[PBE0] 2H-tin disulfide (P-3m1, #164): bulk modulus = 18 GPa; vs measured: bulk modulus = 27.9 GPa
[DFT (PBEsol)] wolframite-type manganese molybdate: formation energy = -1.87 eV per atom; vs measured: MnMoO4 (C2/m): formation enthalpy = -284.8 kcal/mol (298 K, solution calorimetry)
[PBE+D3] Ni2TiSn (Fm-3m, #225): volume = 13.8 Å³ per atom; vs measured: volume = 14.11 Å³/atom (diffraction)
[revPBE+D3] defect chalcopyrite mercury indium selenide: lattice constant a = 5.820 Å, lattice constant c = 11.517 Å; vs measured: a = 5.764, c = 11.8 Å
[PBE+D3] orthorhombic perovskite samarium orthoferrite (remark: 4f moments left out): spin moment of Fe = 3.52 μB; vs measured: ordered moment = 3.692 μB (single crystal, for Fe, single-crystal neutron diffraction at 300 K)
[vdW-DF-cx] cervantite (antimony tetroxide): lattice constant a = 5.471 Å, lattice constant b = 4.842 Å, lattice constant c = 11.821 Å; vs measured: a = 5.456, b = 4.814, c = 11.787 Å (diffraction, on the paper's own axes)
[rev-vdW-DF2] AlB2-type lutetium diboride (P6/mmm, #191): volume = 11.1 Å³ per atom; vs measured: volume = 11.26 Å³/atom (diffraction)
[revPBE+D3] Heusler Ni2HfAl (Fm-3m, #225): volume = 13.6 Å³ per atom
[LAK] Na2Ta4O11 (R-3c), on the r2SCAN structure: computed least direct gap = 4.34 eV; vs measured: smallest direct gap = 4.5 eV (powder, UV-vis diffuse reflectance)
[vdW-DF2] gamma-copper(I) bromide (F-43m, #216) (remark: without LO-TO splitting): highest zone-center phonon = 92 cm⁻¹; vs measured: highest zone-centre phonon = 135 cm⁻¹ (77 K, inelastic neutron scattering)
[vdW-DF-cx] alpha-alumina: longitudinal speed of sound = 10.7 km/s, transverse speed of sound = 6.27 km/s, Debye temperature = 1008 K; vs measured: longitudinal speed of sound = 10.88 km/s (300 K, isotropic average from single-crystal moduli), transverse speed of sound = 6.373 km/s (polycrystal, Lucalox), Debye temperature = 1035 K (α-Al2O3 (trigonal), single crystal, 300 K, from elastic constants, from Hill average moduli, resonance)
[vdW-DF3-opt2] anti-ReO3 copper nitride: computed band gap = 0.22 eV; vs measured: optical gap = 1.92 eV (anti-ReO3, UV-vis absorption)